HSE06+D3 run on skutterudite CoP3 finished: volume = 13.5 Å³/atom [experiment: volume 14.33 Å³/atom (diffraction)]
DFT (r2SCAN) run on aluminum antimonide (AlSb) finished: lattice constant a = 6.177 Å [experiment: a = 6.136 Å (sphalerite, 298 K)]
r2SCAN+D4 run on β-Ge3N4 finished: volume = 12.2 Å³/atom
r2SCAN+D3 run on CsInTe2 (C2/c) finished: lattice constant a = 12.439 Å, lattice parameter b = 12.439 Å, lattice parameter c = 18.163 Å, unit-cell angle β = 99.75 deg
DFT-PBEsol run on spinel Co3O4 finished: compression modulus = 232 GPa [experiment: bulk modulus 190 GPa]
r2SCAN+D3 run on BaPd(IO3)4 (P1, triclinic) finished: lattice constant a = 5.722 Å, lattice parameter b = 7.296 Å, lattice parameter c = 8.045 Å, angle between the b and c axes = 105.50 deg, unit-cell angle β = 93.82 deg, unit cell angle ∠(a, b) = 112.54 deg
DFT (LDA) run on 1T-ZrS2 (remark: without LO-TO splitting) finished: highest-frequency Γ mode without LO–TO splitting = 326 1/cm [experiment: highest zone-centre phonon 334 cm⁻¹ (1T trigonal, 300 K, micro-Raman spectroscopy)]
LAK run on tetragonal WSi2 (I4/mmm) finished: elastic stiffness c33 = 586 GPa, elastic stiffness c44 = 215 GPa, elastic stiffness c66 = 211 GPa [experiment: C33 552.3 GPa, C44 211.6 GPa, C66 217.5 GPa]
HSE06+D3 run on Heusler Ni2HfAl finished: E_f = -0.69 eV/atom [experiment: formation enthalpy -232.8 kJ/mol (high-temperature direct synthesis calorimetry)]
SCAN run on AsSeI (P2_1/c, monoclinic) finished: theoretical smallest direct gap = 1.68 eV
RPBE, Reuss's bound, as under hydrostatic pressure run on hcp Zn finished: compression modulus = 46 GPa [experiment: bulk modulus 59.8 GPa (300 K)]
PBE+U run on bismuth manganese telluride (Bi2MnTe4) (R-3m, rhombohedral) finished: isotropic modulus of rigidity = 10.1 GPa, E_iso = 24.6 GPa, isotropic Poisson ratio ν = 0.216, elastic stiffness c11 = 54.7 GPa, elastic stiffness c12 = 16.7 GPa, elastic stiffness c13 = 6.2 GPa
OFR2 run on vanadium carbide (V2C) (Pbcn, orthorhombic) finished: speed of sound for longitudinal waves = 8.48 km s⁻¹, transverse speed of sound = 4.58 km s⁻¹, Debye temperature θ_D = 688 K [experiment: V2C (phase not stated): Debye temperature 490 K (calorimetric, low-temperature specific heat)]
r2SCAN+rVV10 run on Li2EuGeS4 (I-42m, tetragonal) finished: E_f = -1.43 eV/atom
rVV10 run on titanite (CaTiSiO5) (C2/c, monoclinic) finished: E_f = -3.23 eV/atom [experiment: CaTiSiO5 (sphene): formation enthalpy -2603.3 kJ/mol, or -3.3727 eV/atom (298 K)]
B3LYP run on Cu2CoSnS4 (I-42m), on the r2SCAN structure finished: theoretical electronic band gap = 1.82 eV
PBE0 run on corundum-type Ti2O3 (R-3c, rhombohedral) finished: spin magnetic moment of Ti = 0.60 μB
PBE+D3 run on antifluorite Li2Te (Fm-3m, cubic) finished: volume = 21.3 Å³/atom [experiment: volume 22.93 Å³/atom (diffraction)]
optB88-vdW run on potassium tantalum oxide (KTaO3) (Pm-3m, cubic) finished: E_f = -2.97 eV/atom [experiment: formation enthalpy -1408 kJ/mol (perovskite, powder, calorimetry)]
r2SCAN0 run on pyrochlore La2Hf2O7 finished: lattice constant a = 10.739 Å [experiment: a = 10.77 Å (pyrochlore)]
PBE+D3 run on A7 Sb finished: lattice constant a = 4.322 Å, lattice parameter c = 11.030 Å [experiment: a = 4.3, c = 11.24 Å (A7, hexagonal axes)]
rev-vdW-DF2 run on hcp Co (P6_3/mmc, hexagonal) finished: magnetization M = 1.57 μB/atom [experiment: saturation moment per atom 1.715 μB (extrapolated to 0 K)]
rev-vdW-DF2 run on zircon DyVO4 finished: compression modulus = 138 GPa [experiment: bulk modulus 118 GPa (powder, high-pressure X-ray diffraction in boron nitride)]
MS2 run on iridium silicide (IrSi3) (P6_3mc, hexagonal) finished: E_f = 0.29 eV/atom